vacancy-ordered double perovskite Cs2HfI6 | r²SCAN+rVV10 | electron density-of-states effective mass: 5.04 m₀ | m*e along the lightest axis: 1.22 m₀ | maximum directional electron effective mass: 1.22 m₀ | energy of the next band above the CBM at the same k-point, relative to the CBM: 0.63 eV | density of states effective mass of holes mdh: 4.37 m₀ | lowest hole effective mass in any crystal direction: 1.11 m₀
KFeSeS (C2/m) | r2SCAN meta-GGA | electron density-of-states effective mass: 7.683 m₀ | m*e along the lightest axis: 2.758 m₀ | maximum directional electron effective mass: 21.159 m₀ | energy of the next band above the CBM at the same k-point, relative to the CBM: 0.03 eV | density of states effective mass of holes mdh: 2.299 m₀ | lowest hole effective mass in any crystal direction: 0.824 m₀
Cs1 Ga1 Te2 (#119) | r²SCAN+rVV10 | electron density-of-states effective mass: 0.19 m₀ | m*e along the lightest axis: 0.19 m₀ | maximum directional electron effective mass: 0.23 m₀ | energy of the next band above the CBM at the same k-point, relative to the CBM: 1.30 eV | density of states effective mass of holes mdh: 4.77 m₀ | lowest hole effective mass in any crystal direction: 0.60 m₀
As2 Cd4 Cs1 I3 (#115) | r²SCAN+rVV10 | electron density-of-states effective mass: 0.16 m₀ | m*e along the lightest axis: 0.14 m₀ | maximum directional electron effective mass: 0.22 m₀ | energy of the next band above the CBM at the same k-point, relative to the CBM: 1.07 eV | density of states effective mass of holes mdh: 3.91 m₀ | lowest hole effective mass in any crystal direction: 0.42 m₀
Cs2AgAuCl6 (I4/mmm) | r2SCAN meta-GGA | electron density-of-states effective mass: 2.39 m₀ | m*e along the lightest axis: 0.26 m₀ | energy of the next band above the CBM at the same k-point, relative to the CBM: 3.86 eV | density of states effective mass of holes mdh: 1.35 m₀ | lowest hole effective mass in any crystal direction: 0.47 m₀ | mh* along the heaviest direction: 0.48 m₀
La1 O2 Te1 Y1 (#63) | r2SCAN meta-GGA | electron density-of-states effective mass: 5.09 m₀ | m*e along the lightest axis: 2.57 m₀ | maximum directional electron effective mass: 8.01 m₀ | energy of the next band above the CBM at the same k-point, relative to the CBM: 0.23 eV | density of states effective mass of holes mdh: 2.94 m₀ | lowest hole effective mass in any crystal direction: 0.39 m₀
Hf1 Mg1 N2 (#141) | r2SCAN meta-GGA | electron density-of-states effective mass: 0.375 m₀ | m*e along the lightest axis: 0.201 m₀ | maximum directional electron effective mass: 1.376 m₀ | energy of the next band above the CBM at the same k-point, relative to the CBM: 2.43 eV | density of states effective mass of holes mdh: 1.34 m₀ | lowest hole effective mass in any crystal direction: 0.588 m₀
Cl1 I1 (#14) | r²SCAN+rVV10 | electron density-of-states effective mass: 3.63 m₀ | m*e along the lightest axis: 1.06 m₀ | maximum directional electron effective mass: 5.05 m₀ | energy of the next band above the CBM at the same k-point, relative to the CBM: 0.06 eV | density of states effective mass of holes mdh: 4.84 m₀ | lowest hole effective mass in any crystal direction: 1.79 m₀
Cl2 Se1 Zn2 (#5) | r²SCAN+rVV10 | electron density-of-states effective mass: 0.28 m₀ | m*e along the lightest axis: 0.28 m₀ | maximum directional electron effective mass: 0.32 m₀ | energy of the next band above the CBM at the same k-point, relative to the CBM: 1.27 eV | density of states effective mass of holes mdh: 4.38 m₀ | lowest hole effective mass in any crystal direction: 0.63 m₀
Cl6 Pd1 Pt1 (#2) | r²SCAN+rVV10 | electron density-of-states effective mass: 2.87 m₀ | m*e along the lightest axis: 1.19 m₀ | maximum directional electron effective mass: 4.84 m₀ | energy of the next band above the CBM at the same k-point, relative to the CBM: 1.34 eV | density of states effective mass of holes mdh: 4.70 m₀ | lowest hole effective mass in any crystal direction: 0.99 m₀
Mg2 O6 Te1 Zn1 (#2) | r2SCAN meta-GGA | electron density-of-states effective mass: 0.38 m₀ | m*e along the lightest axis: 0.36 m₀ | maximum directional electron effective mass: 0.41 m₀ | energy of the next band above the CBM at the same k-point, relative to the CBM: 1.99 eV | density of states effective mass of holes mdh: 5.51 m₀ | lowest hole effective mass in any crystal direction: 1.97 m₀
S3 Sb1 Tl3 (#160) | r2SCAN meta-GGA | electron density-of-states effective mass: 1.94 m₀ | m*e along the lightest axis: 0.46 m₀ | maximum directional electron effective mass: 0.67 m₀ | energy of the next band above the CBM at the same k-point, relative to the CBM: 0.70 eV | density of states effective mass of holes mdh: 1.94 m₀ | lowest hole effective mass in any crystal direction: 0.63 m₀ [experiment: electron mass = 0.12 m_e (10 K, from exciton line shapes in wavelength-modulated reflection), hole mass = 0.88 m_e (heavy holes, 10 K, from exciton line shapes in wavelength-modulated reflection)]
Li6 Mo1 N4 (#137) | r2SCAN meta-GGA | electron density-of-states effective mass: 3.19 m₀ | m*e along the lightest axis: 1.82 m₀ | maximum directional electron effective mass: 2.89 m₀ | energy of the next band above the CBM at the same k-point, relative to the CBM: 0.43 eV | density of states effective mass of holes mdh: 2.37 m₀ | lowest hole effective mass in any crystal direction: 1.22 m₀
chalcopyrite ZnGeP2 (#122) | r²SCAN+rVV10 | electron density-of-states effective mass: 1.08 m₀ | m*e along the lightest axis: 0.31 m₀ | maximum directional electron effective mass: 0.47 m₀ | energy of the next band above the CBM at the same k-point, relative to the CBM: 0.38 eV | density of states effective mass of holes mdh: 0.52 m₀ | lowest hole effective mass in any crystal direction: 0.36 m₀ [experiment: hole mass = 0.5 m_e (chalcopyrite)]
CaGeN2 (I-42d) | r2SCAN meta-GGA | electron density-of-states effective mass: 0.32 m₀ | m*e along the lightest axis: 0.29 m₀ | maximum directional electron effective mass: 0.35 m₀ | energy of the next band above the CBM at the same k-point, relative to the CBM: 1.25 eV | density of states effective mass of holes mdh: 1.18 m₀ | lowest hole effective mass in any crystal direction: 0.49 m₀
Ba3Ti3O6(BO3)2 (P-62m) | r2SCAN meta-GGA | electron density-of-states effective mass: 1.46 m₀ | m*e along the lightest axis: 0.58 m₀ | maximum directional electron effective mass: 2.83 m₀ | energy of the next band above the CBM at the same k-point, relative to the CBM: 0.55 eV | density of states effective mass of holes mdh: 9.41 m₀ | lowest hole effective mass in any crystal direction: 2.58 m₀
RaBaS2 (R-3m) | r2SCAN meta-GGA | electron density-of-states effective mass: 1.10 m₀ | m*e along the lightest axis: 0.46 m₀ | maximum directional electron effective mass: 0.46 m₀ | energy of the next band above the CBM at the same k-point, relative to the CBM: 3.27 eV | density of states effective mass of holes mdh: 3.97 m₀ | lowest hole effective mass in any crystal direction: 0.99 m₀
Ag1 Ga1 Hg1 Se3 (#20) | r²SCAN+rVV10 | electron density-of-states effective mass: 0.13 m₀ | m*e along the lightest axis: 0.13 m₀ | maximum directional electron effective mass: 0.16 m₀ | energy of the next band above the CBM at the same k-point, relative to the CBM: 1.05 eV | density of states effective mass of holes mdh: 2.74 m₀ | lowest hole effective mass in any crystal direction: 0.98 m₀
Ca1 Pb1 S2 (#123) | r2SCAN meta-GGA | electron density-of-states effective mass: 0.35 m₀ | m*e along the lightest axis: 0.13 m₀ | maximum directional electron effective mass: 0.69 m₀ | energy of the next band above the CBM at the same k-point, relative to the CBM: 0.44 eV | density of states effective mass of holes mdh: 0.21 m₀ | lowest hole effective mass in any crystal direction: 0.13 m₀
Ag1 Ga1 Se1 Te1 (#33) | r²SCAN+rVV10 | electron density-of-states effective mass: 0.10 m₀ | m*e along the lightest axis: 0.09 m₀ | maximum directional electron effective mass: 0.12 m₀ | energy of the next band above the CBM at the same k-point, relative to the CBM: 0.77 eV | density of states effective mass of holes mdh: 0.63 m₀ | lowest hole effective mass in any crystal direction: 0.21 m₀
Bi2 S2 Te1 (#160) | r²SCAN+D4 | electron density-of-states effective mass: 0.334 m₀ | m*e along the lightest axis: 0.233 m₀ | maximum directional electron effective mass: 0.983 m₀ | energy of the next band above the CBM at the same k-point, relative to the CBM: 0.94 eV | density of states effective mass of holes mdh: 1.828 m₀ | lowest hole effective mass in any crystal direction: 0.69 m₀
Ga2 Li1 O6 Sb1 (#31) | r2SCAN meta-GGA | electron density-of-states effective mass: 0.33 m₀ | m*e along the lightest axis: 0.30 m₀ | maximum directional electron effective mass: 0.40 m₀ | energy of the next band above the CBM at the same k-point, relative to the CBM: 2.64 eV | density of states effective mass of holes mdh: 3.56 m₀ | lowest hole effective mass in any crystal direction: 1.14 m₀
Ag1 Ga1 Te3 Zn1 (#20) | r²SCAN+rVV10 | electron density-of-states effective mass: 0.10 m₀ | m*e along the lightest axis: 0.10 m₀ | maximum directional electron effective mass: 0.11 m₀ | energy of the next band above the CBM at the same k-point, relative to the CBM: 0.78 eV | density of states effective mass of holes mdh: 0.82 m₀ | lowest hole effective mass in any crystal direction: 0.48 m₀
Al2 C1 O1 (#26) | r2SCAN meta-GGA | electron density-of-states effective mass: 0.35 m₀ | m*e along the lightest axis: 0.27 m₀ | maximum directional electron effective mass: 0.44 m₀ | energy of the next band above the CBM at the same k-point, relative to the CBM: 0.63 eV | density of states effective mass of holes mdh: 2.76 m₀ | lowest hole effective mass in any crystal direction: 0.30 m₀
Sr3PbS4 (P4/mmm) | r2SCAN meta-GGA | electron density-of-states effective mass: 0.98 m₀ | m*e along the lightest axis: 0.17 m₀ | energy of the next band above the CBM at the same k-point, relative to the CBM: 1.15 eV | density of states effective mass of holes mdh: 0.94 m₀ | lowest hole effective mass in any crystal direction: 0.19 m₀ | mh* along the heaviest direction: 23.87 m₀
Cu4 I2 S1 (#5) | r²SCAN+D4 | electron density-of-states effective mass: 0.32 m₀ | minimum CB to CB+1 separation ΔE_min around the CBM: 1.46 eV | m*e along the lightest axis: 0.27 m₀ | maximum directional electron effective mass: 0.43 m₀ | energy of the next band above the CBM at the same k-point, relative to the CBM: 1.50 eV | density of states effective mass of holes mdh: 2.20 m₀
Li1 O3 Sb1 (#52) | r2SCAN meta-GGA | electron density-of-states effective mass: 0.44 m₀ | m*e along the lightest axis: 0.39 m₀ | maximum directional electron effective mass: 0.56 m₀ | energy of the next band above the CBM at the same k-point, relative to the CBM: 2.16 eV | density of states effective mass of holes mdh: 3.43 m₀ | lowest hole effective mass in any crystal direction: 1.23 m₀
ordered InSe0.5S0.5 (#160) | r²SCAN+rVV10 | electron density-of-states effective mass: 0.15 m₀ | m*e along the lightest axis: 0.12 m₀ | maximum directional electron effective mass: 0.18 m₀ | energy of the next band above the CBM at the same k-point, relative to the CBM: 1.86 eV | density of states effective mass of holes mdh: 0.83 m₀ | lowest hole effective mass in any crystal direction: 0.14 m₀
RbIn4Br5 (P4/mmm) | r²SCAN+rVV10 | electron density-of-states effective mass: 0.31 m₀ | m*e along the lightest axis: 0.29 m₀ | maximum directional electron effective mass: 0.38 m₀ | energy of the next band above the CBM at the same k-point, relative to the CBM: 1.24 eV | density of states effective mass of holes mdh: 1.00 m₀ | lowest hole effective mass in any crystal direction: 0.41 m₀
In3AsTe2I2 (P3m1) | r²SCAN+rVV10 | electron density-of-states effective mass: 0.13 m₀ | m*e along the lightest axis: 0.10 m₀ | maximum directional electron effective mass: 0.32 m₀ | energy of the next band above the CBM at the same k-point, relative to the CBM: 0.65 eV | density of states effective mass of holes mdh: 3.15 m₀ | lowest hole effective mass in any crystal direction: 1.29 m₀
Ca1 Pb2 S4 Sr1 (#99) | r2SCAN meta-GGA | electron density-of-states effective mass: 1.14 m₀ | m*e along the lightest axis: 0.21 m₀ | maximum directional electron effective mass: 10.04 m₀ | energy of the next band above the CBM at the same k-point, relative to the CBM: 0.08 eV | density of states effective mass of holes mdh: 1.26 m₀ | lowest hole effective mass in any crystal direction: 0.22 m₀
Ca2 Li6 O6 Sr1 (#148) | r2SCAN meta-GGA | electron density-of-states effective mass: 2.08 m₀ | m*e along the lightest axis: 0.64 m₀ | maximum directional electron effective mass: 2.07 m₀ | energy of the next band above the CBM at the same k-point, relative to the CBM: 1.18 eV | density of states effective mass of holes mdh: 3.88 m₀ | lowest hole effective mass in any crystal direction: 1.66 m₀